Calculated properties

We ran r²SCAN+rVV10 on a Mn dopant on a Ta site (MnTa) in gamma′-TaCo3 (substituted fraction x = 1/8) and found that its electronic density of states near the Fermi level (within about 0.4 eV) is 0.705 states/eV per atom, its spin polarization around the Fermi energy is -75.28 %, its total spin moment per cell is 21.95 μ_B and its highest spin moment of any atom is 3.555 μ_B.
When Li3NbO4 in Pmn21 is calculated with HSE06, the calculated bandgap energy is 7.13 eV.
We ran HSE06 on neutral H at an interstitial site (H_i) in CuAsO4 in I-4, No. 82 (vs. pure elements, 24 atoms/cell) and found that its formation energy is -2.33 eV.
We ran r2SCAN on Sr2NiTeO6 in I4/m, No. 87 (remark: not the ground state) and found that its a-axis length is 5.552 angstrom and its unit-cell edge length c is 8.026 angstrom.
When a (100)-oriented Y2Pd2Cu3 surface in C2/m, No. 12 (film thickness 8.9 Å) is calculated with LDA, the workfunction is 3.22 eV.
We ran DD-PBE0 on a P dopant on a S site (PS) in WMoSSe3 in Pmm2, No. 25 (substituted fraction x = 1/8) (remark: doubtful: the k-mesh, or the interpolation on it, may be too coarse) and found that its calculated largest spacing between adjacent energy levels near the Fermi level is 0.790 eV, its total spin moment per cell is 1 μ_B and its highest spin moment of any atom is 0.098 μ_B.
When a Sb dopant on a Se site (SbSe) (site 2 of 3) in Cd2Zn4S3Se3 in Pm, No. 6 (substituted fraction x = 1/6) is calculated with HSE06, the calculated energy of the lowest unoccupied state relative to the highest occupied state is 0.000 eV.
We ran PBEsol on the (100) surface of PtAl3 in Pnma (6.8 Å film) and found that its surface energy is 1.46 J m⁻².
When CaMgSn2P4O16 in C2/m, No. 12 is calculated with PBEsol, the onset energy of strong light absorption (abs. coeff. 10/μm) is 4.676 eV, the power reflection coefficient at 589 nm is 8.376 %, the refractive index n (λ = 589 nm) is 1.815, the imaginary refractive index (589 nm) is 0.000, the refractive index n (λ = 193 nm) is 1.888 and the imaginary refractive index (193 nm) is 0.227.
When a neutral Pt vacancy (12-fold site) in Sc2Pt3CuSi4 in P-4m2 (40-atom cell, from the pure elements) is calculated with PBEsol, the formation energy is 2.70 eV.
We ran HSE06 on a Ga dopant on a Sn site (GaSn) (site 2 of 2) in MgGeSn2O6 in R3, No. 146 (substituted fraction x = 1/8) (remark: doubtful: it includes the strain energy of another functional's geometry) and found that its ΔE_sub is -0.73 eV.
When a neutral Sb vacancy (site 1 of 2) in Sr8Sb5S in I-4 (28-atom cell, from the pure elements) is calculated with PBEsol, the formation energy is 1.43 eV.
When a Bi dopant on a Ca site (BiCa) in CaTi2O4 in Cmcm, No. 63 (substituted fraction x = 1/6) is calculated with r²SCAN+D3(BJ)-ATM, the electronic density of states near the Fermi level (within about 0.4 eV) is 0.430 states/eV per atom.
We ran BEEF-vdW on Ag3Zn3Al in P63/m, No. 176 (remark: doubtful: it includes the strain energy of another functional's geometry) and found that its heat of formation is 0.00 eV per atom.
When a neutral vacancy on the Fe sublattice (VFe) in Nb2Fe in I4/mmm, No. 139 (27-site supercell) is calculated with PBEsol, the mean radial displacement of the defect's first coordination shell (positive outward) is -0.053 angstrom and the maximum host-atom displacement is 0.074 angstrom.
When an As dopant on a Bi site (AsBi) (next to 2 S and 4 Te) in Bi2Sb4STe8 in P1, No. 1 (substituted fraction x = 1/4) is calculated with r²SCAN+D3(BJ), the a-axis length is 4.283 angstrom, the lattice parameter b is 10.62 angstrom, the unit-cell edge length c is 11.24 angstrom, the mean distance between the dopant and its 6 nearest neighbours is 3.049 angstrom and the change in average atomic volume is -0.481 %.
When Be26AsTe25 in R3, No. 146 is calculated with LDA, the calculated largest spacing between adjacent energy levels near the Fermi level is 2.477 eV and the calculated energy of the lowest unoccupied state relative to the highest occupied state is 0.000 eV.
When a (110)-oriented Sc3BiTe2 surface in I4/mmm, No. 139 (film thickness 8.8 Å) is calculated with r²SCAN+D3(BJ)-ATM, the electronic density of states near the Fermi level (within about 0.2 eV) is 0.503 states/eV per atom.
We ran HSE03 on a (10-10)-oriented Y3RuAl3Sn2 surface in P-62m, No. 189 (film thickness 6.2 Å) (remark: doubtful: it includes the strain energy of another functional's geometry) and found that its surface energy is 1.19 J m⁻².
In the lab, undoped CuAlCl4 (P-42c) shows an optical gap of 4.3 eV (powder, diffuse reflectance edge). When a Ge dopant on an Al site (GeAl) in cuprous aluminum tetrachloride in I-4, No. 82 (substituted fraction x = 1/5) is calculated with r²SCAN0, the calculated largest spacing between adjacent energy levels near the Fermi level is 2.464 eV, the calculated energy of the lowest unoccupied state relative to the highest occupied state is 2.157 eV, the total spin moment per cell is 1 μ_B and the highest spin moment of any atom is 0.230 μ_B.
When Bi4Te4SO in P2/m, No. 10 is calculated with SevenNet-l3i5+D3(BJ) (machine-learned potential), the heat of formation is -0.39 eV per atom.
We ran PBEsol on a neutral vacancy on the Ta sublattice (VTa) in Ta2Rh3Ni3 in Pmmm, No. 47 (32-site supercell) (remark: doubtful) and found that its total spin moment per cell is 2.199 μ_B.
We ran r2SCAN on a neutral vacancy on the Ti sublattice (VTi) (site 2 of 2) in Ti4BiN2S in P-6m2, No. 187 (vs. pure elements, 32 atoms/cell) (remark: doubtful) and found that its formation energy is 1.71 eV.
We ran PBEsol on Ti3MoAlCo in Amm2, No. 38 and found that its heat of formation is -0.31 eV per atom.